At the r2SCAN+rVV10 level, Zr2SnO2Se4 in R-3m shows a calculated density of 5.78 g/cm3 and an energy of cohesion of 5.44 eV/atom. At the r2SCAN+rVV10 level, CuMnO2 in C2/m shows a ΔH_f of -1.55 eV/atom. At the DFT-r2SCAN level, the K-Ga compound KGa in Pnma, no. 62 shows a ΔH_f of -0.12 eV/atom. According to DFT-r2SCAN, NaOH in Cmcm, no. 63 has a decomposition energy ΔE_d (compound minus competing phases) of -135 meV/atom. At the DFT-PBE level, barium gadolinium fluoride (BaGdF5) in C2/c, no. 15 shows a ΔH_f of -3.93 eV/atom. At the DFT-HSE06 level, CdCO3 in Pnma, no. 62 shows a theoretical min. direct gap of 4.16 eV. According to DFT-r2SCAN, barium magnesium mercury phosphide (Ba4MgHgP4) in Cm, no. 8 has an electronic part of the relative permittivity at the r²SCAN level of 8.94. According to PBEsol+DMFT at 600 K, alpha-NaMnO2 in C2/m (double counting: following, kelvin: 600) has a minimum of the magnetic-ion character at the VBM and at the CBM (DMFT, 0 if gapless or if the gap is set by a wide band) of 54 % and a site-averaged persistent magnetic moment μ_Mn in DMFT of 3.9 μ_B. According to r2SCAN+U, Na2Co(CO3)2 in R-3, no. 148 has a largest site-resolved magnetic moment of 2.64 μ_B, a magnetisation μ_0M of 0.00 T and a magnetic energy difference ΔE = E_other − E_FM (lowest-energy other order) of -5 meV per magnetic atom. At the DFT-HSE06 level, BrCl in P1 shows a theoretical E_gap of 2.12 eV. At the DFT-HSE06 level, BeF2 in I4/mcm shows a theoretical min. direct gap of 10.98 eV. According to DFT-r2SCAN, NaSr4N2I3 in R3m, no. 160 has a ΔH_f of -1.32 eV/atom. At the DFT-r2SCAN level, MgCr2Se4 in Fd-3m shows a largest site-resolved magnetic moment of 2.95 μ_B, a magnetisation μ_0M of 0.45 T and a magnetic energy difference ΔE = E_other − E_FM (lowest-energy other order) of 14 meV per magnetic atom. According to DFT-r2SCAN, potassium magnesium copper carbide (KMgCuC4) in P4222, no. 93 has a ΔH_f of 0.34 eV/atom. At the DFT-r2SCAN level, cobalt arsenide (Co2As) in P4/nmm, no. 129 shows a volume per atom of 12.3 Å³ per atom. As measured, Co2As (P-62m) has a volume of 12.40 Å³/atom (diffraction). At the PBEsol+DMFT at 600 K with a fixed double counting level, Cs2Ti2Sb2O in C2/m, no. 12 (double counting: fixed, kelvin: 600) shows a minimum of the magnetic-ion character at the VBM and at the CBM (DMFT, 0 if gapless or if the gap is set by a wide band) of 0.0 %. According to DFT-r2SCAN, chromium cobalt boride (CrCoB8) in P2/m, no. 10 (no spin) has a calculated density of 4.54 g/cm3, an energy of cohesion of 5.92 eV/atom and a density of states at the Fermi energy of 0.35 per eV per atom. At the r2SCAN+rVV10 level, Hf7O11N2 in P1 shows a volume per atom of 11.3 Å³ per atom. According to r2SCAN+U, LiV2O4 spinel (element: Li) has an average binding energy of interstitial Li of 2.41 eV/atom, an average Li intercalation voltage of 2.41 V, a volumetric strain ΔV/V_0 due to filling with Li of 2.2 %, a ΔE vs. competing phases (Li-filled host) of -41 meV/atom and a maximum lattice strain upon complete lithium intercalation of 1.9 %. At the linear response in PBEsol level, NaCu2S2 in P-3m1 shows an electron-phonon mass enhancement parameter λ of 0.27. According to DFT-r2SCAN, cubic CsSrCl3 in Pm-3m has a G of 12 GPa and an elastic modulus (E) of 30 GPa. According to DFT-r2SCAN, sodium oxide (Na2O2) in I-4m2, no. 119 has a calculated density of 2.58 g/cm3, a decomposition energy ΔE_d (compound minus competing phases) of 116 meV/atom and an energy of cohesion of 3.04 eV/atom. When Na2O2 (hexagonal, P-62m) is measured, the density is 2.6 g/cm³. According to DFT-PBE, MgFeGe in Pnma has a theoretical E_gap of 0.00 eV. At the PBEsol+DMFT at 600 K, paramagnetic level, Cu3Ni2SbO6 in C2/m (double counting: following, kelvin: 600) shows a DMFT-calculated electronic gap of the paramagnet of 1.3 eV, a largest long-lived local moment along one axis in paramagnetic DMFT of 1.9 μ_B and a largest instantaneous local magnetic moment along one axis from DMFT of 1.92 μ_B.